compound  symmetry  system  theory  remark  result  expt.
SrAg2Si2  I4/mmm  -1% biaxial strain in the (001) plane  PBEsol  -  lowest optical phonon frequency at Γ (imaginary shown as negative) 97.87 cm⁻¹  -
Ni5Zn4Ga  P4/m  -3.6% uniaxial strain along [001]  r²SCAN  -  DOS within ~0.2 eV of E$_F$ 0.409 states/eV per atom; ΔE vs. the undeformed cell 5.971 meV per atom; stress along the uniaxial loading direction (positive for tension) -5.272 GPa  -
MoTaS4  P-6m2  -  r2SCAN+D3(BJ)  -  V/N 18.7 Å³/atom  -
Pt  -  -  LDA  -  K$_0$ 307 GPa  bulk modulus 278 GPa (compressibility)
HfNbN$_2$  C2/m  R-3m order  LDA  doubtful: it includes the strain energy of another functional's geometry  total-energy difference E − E(ordered Cm) -0.476 meV per atom  -
NbMoSe$_4$  P$\bar{6}$m2  -  LDA  -  DOS within ~0.2 eV of E$_F$ 0.472 states/eV per atom  -
cubic Mo$_4$GaSe$_8$  -  -0.8% biaxial strain in the (001) plane  PBEsol  -  theoretical density 7.010 g/cm^3; mean nearest-neighbour distance 2.437 angstrom; shortest Se nearest-neighbour distance 2.411 angstrom; longest Se–X distance (X = first-shell neighbor) 2.706 angstrom; strain along the (001) plane normal 0.711 %  -
Pd$_2$Pt$_2$GeSi$_3$  Pm  -  PET-OMat-S (machine-learned potential)  -  lowest optical phonon frequency at Γ (imaginary shown as negative) 48.56 cm⁻¹  -
Si$_3$C$_2$Sn  P3m1  -  r²SCAN  -  V/N 15.8 Å³/atom  -
In$_4$GaAlN$_6$  Cm  -1% uniaxial strain along [001]  GFN1-xTB (tight binding)  -  ΔE vs. the undeformed cell 0.348 meV per atom; stress along the uniaxial loading direction (positive for tension) -0.724 GPa  -
Nd$_2$SbO$_2$  I4/mmm  +1% biaxial strain in the (110) plane  PBE  doubtful: the reference from which the result counts may be unsound  ΔE vs. the undeformed cell -51.24 meV per atom  -
Te-I  -  +1% biaxial strain in the (10-10) plane  PBE+D3(BJ)  -  unit-cell parameter c 6.035 angstrom; theoretical density 6.558 g/cm^3; mean nearest-neighbour distance 2.917 angstrom; shortest Te nearest-neighbour distance 2.917 angstrom; longest Te–X distance (X = first-shell neighbor) 2.922 angstrom; strain along the (10$\bar{1}$0) plane normal -1.145 %  unstrained Te (hexagonal-rhombohedral, P3121): density 6.24 g/cm³ (293 K); unstrained Te (selenium type, hexagonal, P3121): a = 4.457, c = 5.929 Å
GeSi$_5$C$_6$  P31m  -  PBE  -  hole effective mass m$_h$* harmonically averaged over directions 0.664 m₀  -
2H-Ag  -  started as hcp  PBE+D3(BJ)  -  DOS within ~0.2 eV of E$_F$ 0.284 states/eV per atom; Fermi velocity averaged over the Fermi surface 12.97 10⁵ m/s  -
Tl$_4$PbTe$_3$  I4/mcm  -  PBEsol  -  V/N 31.0 Å³/atom  volume 31.96 Å³/atom (diffraction)
AgCuIn$_2$  Pmm2  -  PBEsol  -  theoretical density 8.909 g/cm^3; mean nearest-neighbour distance 2.800 angstrom; lattice parameter along the a axis 3.156 angstrom; lattice parameter b 4.282 angstrom; unit-cell parameter c 5.531 angstrom; avg. NN distance at the In site (12 neighbors) 2.998 angstrom  -
CdIn$_2$HfO$_4$  P$\bar{3}$m1  -  r2SCAN+rVV10  -  V/N 17.2 Å³/atom  -
BiSbS$_3$  R3m  -  PET-MAD-S 1.6+D3(BJ) (machine-learned potential)  -  lowest optical phonon frequency at Γ (imaginary shown as negative) 45.72 cm⁻¹  -
RbKMnF$_4$  I4mm  -  PBEsol  -  V/N 17.1 Å³/atom  -
TiMo$_2$  Fmmm  +1.5% biaxial strain in the (010) plane  EAM (force field)  -  ΔE vs. the undeformed cell 7.992 meV per atom; avg. in-plane stress (+ = tension) 5.123 GPa  -
Zn$_3$SeTe$_2$  I$\bar{4}$m2  -  LDA  -  hole effective mass m$_h$* harmonically averaged over directions 0.169 m₀  -
GeSi$_3$  Imm2  +1% biaxial strain in the (010) plane  Tersoff (force field)  -  lowest optical phonon frequency at Γ (imaginary shown as negative) 130.6 cm⁻¹  -
CsLaAu$_4$O$_8$  I$\bar{4}$  -  SCAN  -  calculated smallest direct gap 2.029 eV  -
Ta$_3$CN$_2$  C2/m  -  PET-OMAD-S (machine-learned potential)  -  V/N 10.7 Å³/atom  -
Al$_2$PAs  R3m  +2.4% biaxial strain in the (0001) plane  GW (G0W0@PBE)  -  calculated bandgap 2.00 eV  -
PdAuSn$_8$  C222  -  MACE-MPA-0 (machine-learned potential)  -  lowest optical phonon frequency at Γ (imaginary shown as negative) 27.56 cm⁻¹  -
TiNiAl$_2$  P3m1  -  EAM (force field)  -  lowest optical phonon frequency at Γ (imaginary shown as negative) 77.62 cm⁻¹  -
Hf$_4$Mo$_2$BN  P$\bar{3}$m1  at 4 GPa  PBE  -  DOS within ~0.2 eV of E$_F$ 0.887 states/eV per atom  -
HfMoN$_2$  P$\bar{6}$m2  at 12 GPa  PBEsol  without LO-TO splitting  highest phonon wavenumber at q = 0 (without LO–TO splitting) 596 cm⁻¹  -
Li$_2$HOCl  Pnma  -  PBEsol  without LO-TO splitting  highest phonon wavenumber at q = 0 (without LO–TO splitting) 3547 cm⁻¹  -
P2S5  Fdd2  -  MACE-MPA-0 (machine-learned potential)  doubtful: it relaxed to a cell whose proportions differ from the given one's by over 8%  formation enthalpy -0.05 eV atom⁻¹  P4S10 (P-1): formation enthalpy -309 kJ/mol (298 K)
AlB$_2$As$_3$  P$\bar{3}$m1  at 1.5 GPa  PBE+D3(BJ)  -  DOS within ~0.4 eV of E$_F$ 0.332 states/eV per atom  -